Computed values

BiS2 (space group C2/m); PBE+D3(BJ); cell volume per atom 23 Å^3/atom
B2 TiPt (space group Pm-3m); EAM (force field); cell volume per atom 17 Å^3/atom [lab value: volume 16.26 Å³/atom (diffraction)]
ScGeSbSe4 (space group Cmme); PBE; ΔH_f -0.6 eV per atom
ordered In0.75Ga0.25Se (space group Cm); PET-OMat-S+D3(BJ) (machine-learned potential); G_H 15.04 GPa; VRH-averaged elastic modulus E 38.28 GPa; Hill-averaged Poisson ratio 0.273
SiSSe (space group P3m1); PBE+D3(BJ); static ε_r 14
In3Ag3Ni4 (space group P2/m), +2.25% biaxial strain in the (100) plane; PBE; average DOS within approximately ±0.2 eV of the Fermi level 0.634 states/eV per atom; elastic strain energy 8.613 meV atom⁻¹; mean in-plane stress σ_∥ (positive = tensile) 3.448 GPa
4H hexagonal Ag, started as P63/mmc; LDA (remark: doubtful); average Fermi velocity 13.61 10⁵ m/s
zinc-blende AgCl; PBEsol; cell volume per atom 26 Å^3/atom [lab value: AgCl (Fm-3m): volume 21.33 Å³/atom (diffraction)]
beta-FeB (space group Pnma), +1% biaxial strain in the (001) plane; revPBE; magnetic moment per atom 0.6 Bohr magnetons per atom [lab value: unstrained FeB (beta-FeB type, Pnma): saturation moment per atom 0.55 μB (4 K, magnetometry)]
VSiC2 (space group P63mc); PET-OMat-S (machine-learned potential) (remark: without LO-TO splitting); highest optical phonon frequency at Γ 754 cm^-1
CoGe2 (space group P-3m1), at 4 GPa; WC; theoretical electronic band gap 0.0 eV [lab value: CoGe2 (phase not stated) at ambient pressure: band gap 0 eV (metallic, no gap)]
NiPt2Si6 (space group Immm); SevenNet-l3i5 (machine-learned potential); ΔH_f -0.4 eV per atom
θ-Al2O3; PBEsol; electron effective mass m* 0.38 m0
WMoS4 (space group C2/m), at 3 GPa; PET-OMAD-S+D3(BJ) (machine-learned potential); cell volume per atom 16 Å^3/atom
HfZrO4 (space group P-4m2), +1.6% uniaxial strain along [001]; PBE; theoretical electronic band gap 4.3 eV
InGaTe2 (space group P-6m2); PBE+D3(BJ); mass density 5.652 g cm⁻³; ⟨d_NN⟩ 2.694 Å; length of lattice vector a 4.199 Å; cell parameter along the c axis 16.92 Å; avg. NN distance at the Te site (3 neighbors) 2.774 Å